Simulation summary

perovskite samarium scandate by MGGAC → magnetization M 1.00 μB/atom
MnFeAs (10-10) surface in P-62m, 10.7 Å thick by DFT-r2SCAN → magnetization M 1.82 μB/atom
ScZr2Fe, (001)-oriented film, about 8 Å thick, orientation given in the ordered crystal's axes, with cobalt in place of the outermost iron by DFT-PBEsol → magnetization M 0.07 μB/atom
BaMoF6 (11-20) surface in R-3m, 11.2 Å thick by r2SCAN+D3(BJ)-ATM → magnetization M 0.25 μB/atom
Ti6CoCu5 (001) surface in C2/m, 12.6 Å thick by DFT (LDA) → magnetization M 0.01 μB/atom
Mn2CuCoSe4 in P-42m by TM (remark: doubtful) → magnetization M 0.75 μB/atom
CuFeSb, (11-20)-oriented film, around 8 Å in thickness by DFT-r2SCAN → magnetization M 0.97 μB/atom
Fe2Ni3Cu in P4/mmm by DFT-PBEsol → magnetization M 1.10 μB/atom
perovskite InCrO3 by LDA+U (remark: not the ground state) → magnetization M 0.60 μB/atom
FeCoPtNi in I-4m2, (100) surface, 3.7 Å film by MS-B86bl → magnetization M 1.65 μB/atom
EuFe2P2 in I4/mmm, (101) surface, 3.5 Å film by DFT-r2SCAN → magnetization M 2.42 μB/atom
Fe6Pt5Ni (001) surface in Immm, 16.9 Å thick by DFT-r2SCAN → magnetization M 1.80 μB/atom
AlCoNiCu in Pmmm by DFT-PBEsol → magnetization M 0.19 μB/atom
PrB4 (praseodymium tetraboride) in P4/mbm by DFT-PBEsol → magnetization M 0.38 μB/atom [experiment: saturation moment per atom = 0.42 μB (magnetization)]
La2CoNiO6 in R-3, (11-20) surface, 10.9 Å film by vdW-DF-cx → magnetization M 0.28 μB/atom
FeIr2Ni in I-4m2, (100) surface, 7.3 Å film by DFT-r2SCAN → magnetization M 1.05 μB/atom
VCo4Ga3, (100)-oriented film, ~8 Å thick ({110} of the parent cubic lattice) by DFT-PBEsol → magnetization M 0.00 μB/atom
Li2NiO2, (0001)-oriented film, approx. thickness 10 Å, Cu instead of the outermost Li by DFT-PBEsol → magnetization M 0.38 μB/atom
Cs4RhO4 in I4/m, (100) surface, 12.9 Å film by DFT-PBEsol (remark: not the ground state; doubtful: two programs disagree under PBEsol) → magnetization M 0.33 μB/atom
Zr3VS8 in R-3m, freestanding sheet, 1 monolayer by PBEsol+SOC → magnetization M 0.08 μB/atom
Mn2Fe3Pt2Ni3 (110) surface in P4mm, 5.5 Å thick by r2SCAN+rVV10 (remark: not the ground state) → magnetization M 2.09 μB/atom
RuCoCuAl (110) surface in F-43m, 6.1 Å thick by DFT-PBEsol (remark: doubtful: the cell's symmetry or starting geometry may have kept it from a lower structure) → magnetization M 0.49 μB/atom
GdPtSi, (110)-oriented film, approx. thickness 7 Å, Au instead of the outermost Pt by HSEsol → magnetization M 2.46 μB/atom
zircon-type yttrium chromate(V) by DFT-r2SCAN → magnetization M 0.17 μB/atom